Simulation summary

r²SCAN+rVV10 gives Cs7 I3 Sn4 (P-43m, no. 215) a heat of formation of -0.88 eV/atom. r²SCAN+U+rVV10 fit to orders predicts that Cl6 Fe1 Ni1 Rb2 (P4/mmm, no. 123) has a spin-wave bandwidth from exchange constants fitted to magnetic orderings of 121 meV, a paramagnetic Curie temperature θ_p by total-energy mapping of magnetic orders of -349 K and a spin-wave velocity v_sw from exchange constants fitted to different magnetic orders of 22.9 km/s. DFT (r2SCAN) predicts that KLaF4 (R-3m) has a heat of formation of -3.98 eV/atom. DFT (r2SCAN) predicts that K3SrFeO3 (Cmcm) has a heat of formation of -1.62 eV/atom. DFT-PBE predicts that Au1 K5 P2 (P6_3/mmc, no. 194) has a heat of formation of -0.40 eV/atom. hybrid DFT (HSE06) predicts that S1 Te2 Y2 (R-3m, no. 166) has a theoretical smallest direct band-gap energy E_g,dir of 1.76 eV. r²SCAN+U+rVV10 predicts that Cs3Hg2MnCl9 (R-3m) has a mass density of 4.42 g/cm^3 and a ΔE vs. competing phases of 13 meV/atom. hybrid DFT (HSE06) gives C2 Ca1 O6 Sr1 (R-3, no. 148) a heat of formation of -2.35 eV/atom. r²SCAN+rVV10 gives BiCuOTe (bismuth copper oxytelluride) (P4/nmm, no. 129) a mass density of 8.99 g/cm^3, a ΔE vs. competing phases of 23 meV/atom and a cohesive energy of 3.65 eV/atom. r²SCAN+rVV10 gives As1 Lu1 O3 (Pnma, no. 62) a volume per atom of 13.0 Å^3/atom. hybrid DFT (HSE06) gives Ac2 Se3 Sn1 Th1 (Cc, no. 9) a theoretical E_g of 0.56 eV. r²SCAN+rVV10 predicts that PtSbI (P42/mmc) has a mass density of 8.31 g/cm^3, a ΔE vs. competing phases of -7 meV/atom, a cohesive energy of 3.83 eV/atom and a density of states at the Fermi energy of 0.20 per eV per atom. DFT-PBE predicts that Cl5 Cs3 Ni1 (I4/mcm, no. 140) has a heat of formation of -1.56 eV/atom. DFT-PBE gives eta-MgZn2 (P6_3/mmc, no. 194) (compare: elements) a PBE-optimized volume of 16.68 Å^3/atom and a formation energy ΔE_f at the Perdew–Burke–Ernzerhof level of -0.141 eV/atom. Measurements on it find a volume of 16.23 Å³/atom (diffraction) and a formation enthalpy of -32.7 kJ/mol (298 K, tin solution calorimetry). hybrid DFT (HSE06) gives Cl6 Re1 Tl1 (C2/c, no. 15) an E_g^HSE06 of 0.64 eV. DFT (r2SCAN) gives Al1 Co4 P3 (Pmc2_1, no. 26) a mass density of 6.44 g/cm^3, a ΔE vs. competing phases of 4 meV/atom, a cohesive energy of 4.61 eV/atom and a density of states at the Fermi energy of 0.22 per eV per atom. G0W0 from r²SCAN, before the exciton predicts that Ba2LuVO6 (Fm-3m) has a theoretical QP gap E_g (G₀W₀, no e–h interaction) of 2.90 eV. hybrid DFT (HSE06) gives Na3InF6 (sodium hexafluoroindate) (Fm-3m, no. 225) a net spin moment of 0.00 Bohr magnetons per atom. DFT-PBE predicts that Bi1 Gd5 Pd2 (I4/mcm, no. 140) has a heat of formation of -0.69 eV/atom. DFT (r2SCAN) gives MoN (molybdenum mononitride) (P2_1/c, no. 14) a net spin moment of 0.00 Bohr magnetons per atom. DFT-PBEsol gives LiLuF4 (lithium lutetium fluoride) (I4_1/a, no. 88) a mass density of 6.24 g/cm^3. Experiment gives it a density of 6.19 g/cm³ (scheelite, single crystal). DFT-PBE gives La2WO6 (I-42m) a volume per atom of 16.9 Å^3/atom. In experiments on La2WO6 (Pmn21), the volume is 15.04 Å³/atom (298 K, diffraction). DFT (r2SCAN) gives Ag4 As2 Rb1 (P6_3/mmc, no. 194) a mass density of 6.78 g/cm^3, a ΔE vs. competing phases of 74 meV/atom, a cohesive energy of 2.70 eV/atom and a density of states at the Fermi energy of 0.25 per eV per atom. DFT (r2SCAN) predicts that Al7 C8 Ce2 Mg3 (P3m1, no. 156) has a volume per atom of 12.7 Å^3/atom. r²SCAN+rVV10 gives Ag2 In1 Li4 (C2/m, no. 12) a heat of formation of -0.19 eV/atom. DFT (r2SCAN) gives Be2 Fe3 Ge1 (P-3m1, no. 164) a mass density of 6.64 g/cm^3, a cohesive energy of 4.20 eV/atom and a density of states at the Fermi energy of 0.59 per eV per atom. DFT (r2SCAN) predicts that Na2C2 (sodium carbide) (I4_1/amd, no. 141) has a net spin moment of 0.00 Bohr magnetons per atom. DFT (r2SCAN) predicts that NbWOsB (Cmc21) has a mass density of 14.95 g/cm^3, a ΔE vs. competing phases of 106 meV/atom, a cohesive energy of 7.51 eV/atom and a density of states at the Fermi energy of 0.22 per eV per atom. DFT (r2SCAN) predicts that I2 N1 Na1 Sr2 (R-3m, no. 166) has a net spin moment of 0.00 Bohr magnetons per atom. DFT (r2SCAN) predicts that Ag1 O6 V1 W1 (Cm, no. 8) has a volume per atom of 13.0 Å^3/atom. r²SCAN+U predicts that Co1 K1 O2 (Pna2_1, no. 33) has a heat of formation of -1.41 eV/atom. DFT (r2SCAN) gives CsGeI3 (R3m) a mass density of 4.36 g/cm^3, a ΔE vs. competing phases of -16 meV/atom and a cohesive energy of 2.59 eV/atom.